Computed values

Calculations on K3YF6 (space group P21/c) with r²SCAN yield a modulus of rigidity (G) of 14 GPa and a Young's modulus of 37 GPa.
Calculations on Ca4NiCo3Si8O24 (space group P1) with r²SCAN yield a modulus of rigidity (G) of 65 GPa and a Young's modulus of 165 GPa.
With r2SCAN+rVV10, we obtain for GaTeCl (space group Pnnm, orthorhombic) a modulus of rigidity (G) of 15 GPa and a Young's modulus of 38 GPa.
Calculations on the barium magnesium hydride BaMgH₄ (space group Cmcm, orthorhombic) with r²SCAN yield a modulus of rigidity (G) of 31 GPa and a Young's modulus of 73 GPa.
With r²SCAN, we obtain for V₃WIr₄ intermetallic (space group Cmmm, orthorhombic) a modulus of rigidity (G) of 144 GPa and a Young's modulus of 374 GPa.
Calculations on the potassium sodium selenide KNaSe₃ (space group Cmc2₁, orthorhombic) with r²SCAN yield a modulus of rigidity (G) of 9 GPa and a Young's modulus of 23 GPa.
Calculations on γ-AlO(OH) (space group Cmc2₁, orthorhombic) with r2SCAN+rVV10 yield a modulus of rigidity (G) of 77 GPa and a Young's modulus of 189 GPa. In experiments on AlO(OH) (Pmn21), the shear modulus is 145.2 GPa (single crystal, Brillouin scattering).
With r²SCAN, we obtain for the rubidium lithium molybdenum oxide RbLiMoO₄ (space group P6₃, hexagonal) a modulus of rigidity (G) of 12 GPa and a Young's modulus of 31 GPa.
Calculations on Mg₅Si₂O₈F₂ (space group P2₁/c, monoclinic) with r²SCAN yield a modulus of rigidity (G) of 78 GPa and a Young's modulus of 194 GPa.
Calculations on chalcopyrite CdSnAs₂ (space group I-42d, tetragonal) with r²SCAN yield a modulus of rigidity (G) of 25.7 GPa and a Young's modulus of 66.7 GPa. Experiment gives it a Young's modulus of 75.3 GPa.
With r2SCAN+rVV10, we obtain for InGeSe₃ (space group R-3, rhombohedral) a modulus of rigidity (G) of 18 GPa and a Young's modulus of 46 GPa.
Calculations on Sc4GeSe3 (space group I4/mmm) with r2SCAN+rVV10 yield a modulus of rigidity (G) of 57 GPa and a Young's modulus of 141 GPa.
Calculations on YCo₂Ga₃ intermetallic (space group Cmcm, orthorhombic) with r²SCAN yield a modulus of rigidity (G) of 52 GPa and a Young's modulus of 136 GPa.
Calculations on Sc₂Tc₃Fe intermetallic (space group P6₃/mmc, hexagonal) with r²SCAN yield a modulus of rigidity (G) of 55 GPa and a Young's modulus of 149 GPa.
Calculations on the scandium iridium oxide ScIrO₄ (space group P2₁/c, monoclinic) with r²SCAN yield a modulus of rigidity (G) of 74 GPa and a Young's modulus of 196 GPa.
With r²SCAN, we obtain for the copper scandium selenide Cu₃ScSe₃ (space group R-3, rhombohedral) a modulus of rigidity (G) of 33 GPa and a Young's modulus of 86 GPa.
With r²SCAN, we obtain for the cobalt copper germanide Co₂CuGe₂ (space group P3m1, trigonal) a modulus of rigidity (G) of 69 GPa and a Young's modulus of 180 GPa.
Calculations on monetite (CaHPO₄) (space group P1, triclinic) with r²SCAN yield a modulus of rigidity (G) of 43 GPa and a Young's modulus of 109 GPa.
Calculations on ordered In₀.₅GaAl₀.₅O₃ (space group P-1, triclinic) with r²SCAN yield a modulus of rigidity (G) of 75 GPa and a Young's modulus of 196 GPa.
Calculations on Ag₂CuSbS₄ (space group I-42m, tetragonal) with r²SCAN yield a modulus of rigidity (G) of 18 GPa and a Young's modulus of 48 GPa.
Calculations on the sodium manganese oxide Na₂Mn₃O₇ (space group P-1, triclinic) with r²SCAN yield a modulus of rigidity (G) of 32 GPa and a Young's modulus of 84 GPa.
With r2SCAN+rVV10, we obtain for LiAsSe2 (space group Cc) a modulus of rigidity (G) of 18 GPa and a Young's modulus of 43 GPa.
With r²SCAN, we obtain for the gallium zirconium nitride Ga₂Zr₅N₃ (space group R-3m, rhombohedral) a modulus of rigidity (G) of 107 GPa and a Young's modulus of 266 GPa.
With r2SCAN+U+rVV10, we obtain for NdCu3Fe4O12 (space group Im-3) a modulus of rigidity (G) of 105 GPa and a Young's modulus of 270 GPa.